When SrCr2Al9 (P6/mmm) is calculated with PBE, the unit-cell parameter a is 8.386 Å and the length of lattice vector c is 3.630 Å.
When LaIr3Ge2 (P6/mmm) (+3% [1-100] uniaxial strain, lateral dimensions fixed) is calculated with r2SCAN, the lowest zone-center optical phonon frequency (negative if imaginary) is 44.03 1/cm.
When Ni2Cu3 (C2/m) ((001) in-plane biaxial strain of +2%) is calculated with MACE-MPA-0 (machine-learned potential), the strain energy Es is 5.470 meV per atom and the average in-plane stress (tensile positive) is 3.694 GPa.
When AlTaO4 (Cmc21) ((001) in-plane biaxial strain of +0.75%) is calculated with r2SCAN (remark: doubtful), the directionally averaged hole effective mass (harmonic mean) is 1.272 mₑ.
We ran PBEsol on LaAlO3 (P21/m) (remark: without LO-TO splitting) and found that its maximum zone-center phonon frequency (no LO-TO splitting) is 720 1/cm.
When GaB5N6 (P-62m) (under biaxial strain of -2.4% in the (11-20) plane, other dimensions fixed) is calculated with r²SCAN+D3(BJ), the mean nearest-neighbour distance is 1.464 Å, the shortest Ga–neighbor distance in the first coordination shell is 1.736 Å and the maximum first-shell Ga–neighbour separation r_max is 1.737 Å.
When AlAg (Pm-3m) is calculated with WC, the calculated E_gap is 0.00 eV.
We ran PBE on TaNbC2 (Imm2) (at the lattice parameters of TaMoC2) and found that its density of electronic states g(E) within roughly 0.2 eV on either side of the Fermi level is 0.736 states/eV per atom and its ⟨vF⟩ is 3.567 10⁵ m/s.
When In4NP2Sb (P-4m2) is calculated with LAK (remark: doubtful: it includes the strain energy of another functional's geometry), the E_f is -0.18 eV/atom.
When omega-phase Ti is calculated with PBE, the calculated E_gap is 0.00 eV. Experiment gives Ti (P63/mmc) a band gap of 0 eV (a metal, no gap).
When face-centered cubic Co (spin-restricted) is calculated with LDA, the electronic density of states at the Fermi level N(EF) is 1.932 states/eV per atom, the ⟨vF⟩ is 3.514 10⁵ m/s and the energy relative to the ferromagnetically initialized state is 102.3 meV per Co atom.
We ran LDA on ScGaN2 (R-3m) and found that its atomic volume is 10.1 Å3/atom.
We ran PET-OMat-S+D3(BJ) (machine-learned potential) on Ta2Mo2O11 (R-3m) (+0.75% uniaxial deformation along [11-20]) and found that its strain energy Es is 0.326 meV per atom and its applied uniaxial stress (σ > 0 for tension) is 0.874 GPa.
We ran PBE0 on LiBiZr2Se6 (Pmm2) (P = 1 GPa) and found that its calculated Eg (direct) is 2.385 eV.
We ran PBE on Na2CdSi (F-43m) and found that its atomic volume is 21.1 Å3/atom.
We ran PBE on LiAuTe (Fddd) (-1.5% uniaxial deformation along [010]) and found that its maximum first-shell Te–neighbour separation r_max is 2.961 Å and its average lateral strain is 0.666 %.
When ScInN2 (P4/mmm) is calculated with PBEsol, the second-order elastic constant C33 is 310.6 GPa and the second-order elastic constant C44 is 129.1 GPa.
We ran PET-OMat-S (machine-learned potential) on MnCoNi6 (Pmm2) and found that its E_f is -0.04 eV/atom.
When WVP2I2 (P-6m2) is calculated with LDA, the density of electronic states g(E) within roughly 0.2 eV on either side of the Fermi level is 1.025 states/eV per atom.
We ran PET-OMat-S (machine-learned potential) on InPtZn (Imma) (remark: without LO-TO splitting) and found that its maximum zone-center phonon frequency (no LO-TO splitting) is 254 1/cm.
When PbCdS2 (Cm) (-0.75% uniaxial strain along [001]) is calculated with PET-OMat-S (machine-learned potential), the atomic volume is 23.8 Å3/atom.
We ran PBE on Mg2HfTiO6 (Pmm2) and found that its E_f is -2.82 eV/atom.
When CsMn2P2 (I4/mmm) (spins ferromagnetic) is calculated with WC, the density of electronic states g(E) within roughly 0.4 eV on either side of the Fermi level is 0.677 states/eV per atom, the degree of spin polarisation around EF is -59.09 % and the maximum local spin moment is 1.738 Bohr magnetons. As measured, CsMn2P2 (I4/mmm) has an ordered moment of 2.94 μB (for Mn, 3.5 K, neutron powder diffraction).
When WTiO4 (I-4m2) (under biaxial strain of +3% in the (001) plane, other dimensions fixed) is calculated with r2SCAN, the calculated E_gap is 0.00 eV.